DFT results

According to HSE06@PBE, the (010) surface of GaAlS3 in Cc (9.6 Å film) has an ionisation energy of 7.1 eV. At the RPBE level, the (0001) surface plane of α-quartz silicon(IV) oxide (9.2 Å film) shows an ionisation energy of 8.3 eV. Experiment gives SiO2 (amorphous) an ionisation energy of 9.4 eV. According to PBE, a freestanding sheet of ordered Hf0.5Zr0.5Se0.5S1.5 has an ionisation energy of 6.0 eV. According to PBEsol+D3(BJ), the (100) surface plane of CaLaAlO4 in I4mm (9.3 Å film) has an ionisation energy of 4.4 eV. At the LDA level, a freestanding sheet of ordered In0.5Ga0.5Se in R3m (4 layers) (remark: doubtful) shows an ionisation energy of 5.8 eV. According to r2SCAN, the (11-20) surface plane of NaLaOSe in R3m (8.0 Å film) has an ionisation energy of 4.8 eV. According to PBE+D3(BJ), the (11-20) surface plane of CuPt-ordered Ga0.5Al0.5As (8.1 Å film) has an ionisation energy of 5.2 eV. At the PBE level, a (11-20)-oriented film of ordered In0.5Ga0.5P0.5As0.5 (about 8 Å thick (on the ordered crystal's own axes), with Sb for the outermost As) shows an ionisation energy of 5.0 eV. At the PBEsol level, the (100) surface of NaCuSe in P4/nmm (6.0 Å film) shows an ionisation energy of 3.5 eV. At the HSE06@PBE level, the (110) surface plane of B1 magnesium selenide (3.9 Å film) shows an ionisation energy of 5.9 eV. According to PBEsol, the (110) surface plane of zinc telluride (ZnTe) (10.7 Å film) has an ionisation energy of 5.1 eV. When it is measured, the ionisation energy is 5.76 eV ((110) face). According to PBE, the (001) surface plane of rutile germanium oxide (4.4 Å film) has an ionisation energy of 6.9 eV. At the PBEsol level, the (100) surface plane of SnSi2Ge3 in I-4m2 (6.1 Å film, hydrogen-capped) shows an ionisation energy of 4.5 eV. At the HSE06 level, the (001) surface plane of magnesium monoxide (MgO) (8.5 Å film) shows an ionisation energy of 6.4 eV. In the lab, MgO (Fm-3m) shows an ionisation energy of 6.7 eV (MIES). According to PBE+D3, the (001) surface plane of magnesium telluride (MgTe) in Fm-3m (14.9 Å film) has an ionisation energy of 4.9 eV. At the HSE06@PBE level, the (100) surface of InAl2P3 in I-4m2 (5.9 Å film) shows an ionisation energy of 5.9 eV.